First-principles data

orthorhombic CsAgS in Cmcm, #63 by G0W0@r2SCAN (with r2SCAN's spin-orbit coupling added) -> calculated spin-orbit-corrected G0W0 minimum direct gap 3.81 eV, calculated difference between the direct and fundamental band gaps (G0W0+SOC) 0.31 eV
tetragonal Ti₃O₄ in I4/mmm, #139, compare: mixture by RPBE against the same mixture -> RPBE energy relative to the mixture of competing phases 39 meV per atom
BaMgF4 in Cmc21 by HSE06 hybrid DFT -> calculated Eg^dir 9.44 eV [measured: optical gap = 9.5 eV (absorption onset from transmission and excitation spectra)]
trigonal PbReO₄I in P3m1, #156 by r2SCAN+rVV10 -> net magnetic moment μ 0.00 μB per atom